First-principles data

Calculations on Cr2ScB6 (P6/mmm) with hybrid DFT (HSE06) yield a volume per atom of 8.5 Å3/atom.

With DFT (r2SCAN), we obtain for Mn4Si7 (P-4c2) (uniaxial strain ε = +1.6% along [001]) a volume per atom of 11.7 Å3/atom. In experiments on unstrained Mn4Si7 (P-4c2), the volume is 12.16 Å³/atom (diffraction).

Calculations on FePtAl (P63/mmc) with DFT (PBEsol) yield a volume per atom of 13.6 Å3/atom.

With DFT (PBEsol), we obtain for chalcopyrite zinc germanium diarsenide (I-42d) (at p = 0.5 GPa) a volume per atom of 22.3 Å3/atom. As measured, ZnGeAs2 (I-42d) at ambient pressure has a volume of 22.40 Å³/atom (diffraction).

Calculations on C10H6S2 (P-1) (at p = 1.5 GPa) with rVV10 yield a volume per atom of 10.2 Å3/atom. Experiment gives C10H6S2 (P-1) at ambient pressure a volume of 11.80 Å³/atom (298 K, diffraction).

With HISS, we obtain for Ti2Sn (P63/mmc) a volume per atom of 17.7 Å3/atom. Measurements on it find a volume of 17.81 Å³/atom (diffraction).

Calculations on Mg5CaAs4 (P-3m1) ((0001) in-plane biaxial strain of +2%) with DFT (r2SCAN) yield a volume per atom of 22.8 Å3/atom.

With MS1, we obtain for CrZrHf2N4 (Pmmm) a volume per atom of 11.1 Å3/atom.

With hybrid DFT (HSE06), we obtain for discandium carbide (P-3m1) a volume per atom of 18.0 Å3/atom.

With DFT (PBEsol), we obtain for Cu6MnCr (P4/mmm) (remark: not the ground state) a volume per atom of 12.1 Å3/atom.

Calculations on WNb2ReSe8 (Pmm2) with r2SCAN+rVV10 yield a volume per atom of 21.2 Å3/atom.

Calculations on PbZrN2 (R-3m) with vdW-DF3-opt2 yield a volume per atom of 14.7 Å3/atom.

Calculations on ZrHf3C3N (Amm2) with PET-MAD-S 1.6 (machine-learned potential) yield a volume per atom of 12.4 Å3/atom.

With DFT (PBEsol), we obtain for In8AsPS4 (Amm2) a volume per atom of 24.6 Å3/atom.

Calculations on Ni3Te2 (Cmcm) with DFT (PBEsol) yield a volume per atom of 15.9 Å3/atom. As measured, Ni3Te2 (P21/m) has a volume of 17.41 Å³/atom (diffraction).

Calculations on MgHg2ZnTe4 (R3m) (R3m order with 30% unlike pairs) with DFT (r2SCAN) yield a volume per atom of 33.3 Å3/atom.

With DFT-LDA, we obtain for Zn2CaO3 (Immm) a volume per atom of 11.0 Å3/atom.

With hybrid DFT (HSE06), we obtain for Au4Cu3 (Immm) a volume per atom of 15.2 Å3/atom.

With DFT (r2SCAN), we obtain for In3Al3P2As4 (P3m1) a volume per atom of 24.7 Å3/atom.

With PET-OMat-S (machine-learned potential), we obtain for Al3Ni5 (P3m1) a volume per atom of 12.2 Å3/atom.

With vdW-DF-cx, we obtain for NiFeCl6 (P-31m) a volume per atom of 20.8 Å3/atom.

Calculations on Nb12Li7O24 (P-1) with SG4 yield a volume per atom of 10.8 Å3/atom.

Calculations on CrNb5HfN7 (I4mm) with DFT (r2SCAN) yield a volume per atom of 10.7 Å3/atom.

Calculations on Nb5Ta4Co (P4/mmm) with DFT (r2SCAN) yield a volume per atom of 17.2 Å3/atom.